Computed values

* Mg2Zn3Se4Te (space group Imm2), at 8 GPa: r2SCAN unit cell dimension a 3.979 Å, lattice constant b 4.007 Å, cell length c 28.35 Å, mass density 5.056 g/cm^3, average nearest-neighbour interatomic distance 2.425 Å, shortest center-to-vertex distance in the Zn coordination polyhedron 2.387 Å
* tetragonal RuCoNiAl3 intermetallic (space group P4mm): r2SCAN unit cell dimension a 2.928 Å, cell length c 8.511 Å, mass density 6.820 g/cm^3, average nearest-neighbour interatomic distance 2.497 Å, shortest center-to-vertex distance in the Ni coordination polyhedron 2.490 Å, distance from nickel to the furthest atom in its first coordination sphere 2.928 Å
* chalcopyrite ZnSnP2 (space group I-42d): r2SCAN unit cell dimension a 5.650 Å, cell length c 11.33 Å, mass density 4.519 g/cm^3, average nearest-neighbour interatomic distance 2.415 Å; vs expt.: a = 5.651, c = 11.302 Å (chalcopyrite, ordered, X-ray diffraction), density = 4.52 g/cm³ (chalcopyrite, 298 K, X-ray)
* monoclinic WP2: r2SCAN unit cell dimension a 8.483 Å, lattice constant b 3.190 Å, cell length c 7.475 Å, mass density 9.253 g/cm^3, average nearest-neighbour interatomic distance 2.386 Å, β (conventional cell) 119.3 °; vs expt.: a = 8.49, b = 3.162, c = 7.456 Å (alpha, monoclinic OsGe2-type, single crystal, single-crystal X-ray diffraction, on the paper's own axes), density = 9.3 g/cm³ (α)
* orthorhombic potassium platinum selenide K2PtSe2 (space group Immm): r2SCAN unit cell dimension a 3.764 Å, lattice constant b 7.405 Å, cell length c 9.713 Å, mass density 5.291 g/cm^3, average nearest-neighbour interatomic distance 2.833 Å, average distance from Se to its 2 nearest neighbors 2.492 Å
* tetragonal RuPt intermetallic (space group P4/mmm): PBEsol unit cell dimension a 2.704 Å, cell length c 3.866 Å, mass density 17.40 g/cm^3, average nearest-neighbour interatomic distance 2.704 Å, average distance from Ru to its 12 nearest neighbors 2.714 Å
* tetragonal vanadium sulfide V3S2 (space group I4/mmm), under 3 GPa: r2SCAN+D3(BJ) unit cell dimension a 3.060 Å, cell length c 14.63 Å, mass density 5.260 g/cm^3, average nearest-neighbour interatomic distance 2.376 Å, shortest center-to-vertex distance in the S coordination polyhedron 2.364 Å, distance from sulfur to the furthest atom in its first coordination sphere 2.424 Å
* orthorhombic NbMo2Al9 intermetallic (space group Fmmm): r2SCAN unit cell dimension a 5.370 Å, lattice constant b 8.404 Å, cell length c 16.15 Å, mass density 4.809 g/cm^3, average nearest-neighbour interatomic distance 2.664 Å